We ran r²SCAN on zinc-blende BePo (space group F-43m) and found that its static dielectric constant is 10.

We ran r²SCAN+U and HSE06 on CsCoCl3·2H2O (space group Pcca) and found that its static dielectric constant is 6.

When KLiZnO2 (space group C2/m) is calculated with r²SCAN, the static dielectric constant is 9.

We ran r²SCAN+U+rVV10 and HSE06 on rhombohedral CrCl3 (space group R-3) and found that its static dielectric constant is 5.

We ran r²SCAN and HSE06 on LaPdIrO6 (space group P-31c) and found that its static dielectric constant is 18.

When La2Ti2O5Se2 (space group C2/m) is calculated with r²SCAN, the static dielectric constant is 34.

When ordered Cd0.5Zn0.5Se (space group R3m) is calculated with r²SCAN and r²SCAN+rVV10, the static dielectric constant is 10.

We ran r²SCAN+U and HSE06 on ZnMnIrO6 (space group P-31c) and found that its static dielectric constant is 24.

We ran r²SCAN and r²SCAN+rVV10 on Mg2Ga2SeS4 (space group P-3m1) and found that its static dielectric constant is 10.

When Mn2HfWO8 (space group Cmmm) is calculated with r²SCAN+U and HSE06, the static dielectric constant is 27.

When Co(SO4)2 (space group C2/m) is calculated with r²SCAN+U+rVV10 and HSE06, the static dielectric constant is 8.

When Ca2WN3 (space group P-1) is calculated with r²SCAN, the static dielectric constant is 15.

When stannic pyrophosphate (space group P-1) is calculated with r²SCAN, the static dielectric constant is 6.

When ScSbO4 (space group Cmmm) is calculated with r²SCAN, the static dielectric constant is 14.

When Ca6ZrSe8 (space group Fm-3m) is calculated with r²SCAN and r²SCAN+rVV10, the static dielectric constant is 12.

We ran r²SCAN+U and HSE06 on BaFe4O7 (space group P63/m) and found that its static dielectric constant is 14.

When Sr5Sn2P6 (space group Pbam) is calculated with r²SCAN and r²SCAN+rVV10, the static dielectric constant is 16.

When Pd2OF2 (space group I41/amd) is calculated with r²SCAN, the static dielectric constant is 6.

We ran r²SCAN and r²SCAN+rVV10 on zirconium(IV) selenide (space group R-3m) and found that its static dielectric constant is 41.

We ran r²SCAN+U+rVV10 and HSE06 on ZnCr2F12 (space group P-1) and found that its static dielectric constant is 6.

We ran r²SCAN+U on Ni2Sc2O7 (space group Fd-3m) and found that its static dielectric constant is 21.

We ran r²SCAN+U and PBEsol+U on Zn4CoO5 (space group P3m1) and found that its static dielectric constant is 10.

When diantimony triselenide (space group P21/c) is calculated with r²SCAN and r²SCAN+rVV10, the static dielectric constant is 20. In experiments on Sb2Se3 (Pnma), the static permittivity is 110 (298 K, approximate, 10-16.5 GHz).

We ran r²SCAN and r²SCAN+rVV10 on defect chalcopyrite cadmium indium selenide (space group I-4) and found that its static dielectric constant is 10.

We ran r²SCAN+rVV10 and HSE06 on C18H18CoN4O6 (space group P-1) and found that its static dielectric constant is 4.

We ran r²SCAN on lanarkite (dilead oxide sulfate) and found that its static dielectric constant is 25.

When SrPd(SeO3)2 (space group C2/c) is calculated with r²SCAN, the static dielectric constant is 7.

We ran r²SCAN+U and PBEsol+U on monoclinic Mo8O23 (space group P2/c) and found that its static dielectric constant is 21.

When scheelite-type europium(III) vanadate is calculated with r²SCAN and HSE06, the static dielectric constant is 18. In experiments on EuVO4 (I41/amd), the static permittivity is 11.6 (polycrystal, microwave dielectric measurement).

We ran r²SCAN+U and HSE06 on ZnFeO(PO4) (space group Cc) and found that its static dielectric constant is 16.

When MnSc2CrO6 (space group P21/c) is calculated with r²SCAN+U and HSE06, the static dielectric constant is 17.

When BiMnSbO6 (space group P-31c) is calculated with r²SCAN+U and PBEsol+U, the static dielectric constant is 28.